LaYC (space group C2/m)
functional: r2SCAN+rVV10
plasma frequency: 2.34 eV
root-mean-square Fermi velocity: 2.97 ×10⁵ m/s
ρλ: 27.9 ×10⁻¹⁶ Ω m²
lowest plasma frequency ωp: 1.32 eV
maximum plasma frequency: 2.90 eV
ρλ along the most favorable axis: 18.9 ×10⁻¹⁶ Ω m²

tetragonal Fe2CuGa (space group P4/mmm, no. 123)
functional: r2SCAN + SOC
MAE density: 0.39 MJ/m³
MCA energy: 0.059 meV per magnetic atom
magnetocrystalline anisotropy field μ₀H_A: 0.80 T
dimensionless magnetic hardness (κ): 0.57
theoretical (BH)_max: 293 kJ/m³

hexagonal Y3RhIr2In3 (space group P-62m, no. 189)
functional: r2SCAN meta-GGA
Ir NQCC (absolute value): 558 MHz
highest Ir NQR frequency: 279 MHz

TbIrSi (space group Pnma)
functional: r2SCAN meta-GGA
Vzz(Ir): -13.8 ×10²¹ V/m²
asymmetry parameter of the electric field gradient at Ir: 0.97
Ir NQCC (absolute value): 272 MHz
highest Ir NQR frequency: 156 MHz

collinsite (Ca2Mg(PO4)2·2H2O), vanadium replacing Mg, in the growth regime where the defect forms most readily
functional: r2SCAN with HSE06 band edges
defect formation energy ΔHD,q (q = +3, EF = EV): -4.76 eV
defect formation energy ΔHD,q (q = +2, EF = EV): -4.12 eV
defect formation energy ΔHD,q (q = +1, EF = EV): -2.34 eV
defect formation energy ΔHD,q (q = 0, EF = EV): 1.24 eV
defect formation energy ΔHD,q (q = -1, EF = EV): 8.95 eV

amorphous ErNbO4 on Si3Ge
functional: r2SCAN with hybrid band edges
remark: a learned potential made the glass; this method failed its lab check; 4f levels left out
conduction band discontinuity (ErNbO4 relative to Si3Ge): 0.602 eV

trigonal AgZnIrF6 (space group P-31c, no. 163), 193Ir Mössbauer spectrum
functional: r2SCAN meta-GGA
Mössbauer quadrupole splitting of iridium: -0.65 mm/s
Vzz(Ir): -4.20 ×10²¹ V/m²
asymmetry parameter of the electric field gradient at Ir: 0.00

SrCaLa2Ir (space group P4/mmm), 193Ir Mössbauer spectrum
functional: r2SCAN meta-GGA
Mössbauer quadrupole splitting of iridium: -5.73 mm/s
Vzz(Ir): -37.2 ×10²¹ V/m²
asymmetry parameter of the electric field gradient at Ir: 0.00

tetragonal Ir2ZnB2 (space group I4/mmm, no. 139), mobile electrons
functional: HSE06 + SOC
Seebeck coefficient α for a doping density of 1e+18/cm³ at 300 K: 17 uV/K
Seebeck coefficient α for a doping density of 1e+19/cm³ at 300 K: 16 uV/K
Seebeck coefficient α for a doping density of 1e+20/cm³ at 300 K: 14 uV/K
Seebeck coefficient α for a doping density of 1e+21/cm³ at 300 K: -22 uV/K

rhombohedral Sc4Pd2PtAu (space group R-3m, no. 166)
functional: r2SCAN meta-GGA
Vzz(Au): -0.59 ×10²¹ V/m²
asymmetry parameter of the electric field gradient at Au: 0.00
Au NQCC (absolute value): 7.74 MHz
highest Au NQR frequency: 3.87 MHz

tetragonal YC2 (space group I4/mmm), at 300 K
functional: r2SCAN meta-GGA
median speed of heat-carrying phonons along the lowest-κ direction: 2.2 km s⁻¹
median relaxation time τ of the heat carriers in the most thermally resistive direction: 23 ps

tetragonal BaCuSeF (space group P4/nmm, no. 129), structure relaxed at the r²SCAN level
functional: G0W0@r2SCAN
theoretical min. direct gap: 2.91 eV
lab value: band gap 3.0 eV (298 K, bulk sample, undoped)

spinel silver tungstate, structure relaxed at the r²SCAN level
functional: G0W0@PBE
theoretical E_gap: 3.56 eV
lab value: band gap 3.21 eV (powder, diffuse reflectance)

orthorhombic FeCo2Pt3 (space group Cmmm, no. 65)
functional: r2SCAN meta-GGA
asymmetry parameter of the electric field gradient at Fe: 0.40

trigonal GST, mobile electrons
functional: HSE06 + SOC
Seebeck coefficient α for a doping density of 1e+18/cm³ at 900 K: 47 uV/K
Seebeck coefficient α for a doping density of 1e+19/cm³ at 900 K: -150 uV/K
Seebeck coefficient α for a doping density of 1e+20/cm³ at 900 K: -236 uV/K
Seebeck coefficient α for a doping density of 1e+21/cm³ at 900 K: -139 uV/K

Y2OCl2 (space group C2/m)
functional: HSE06 hybrid DFT
theoretical E_gap: 0.70 eV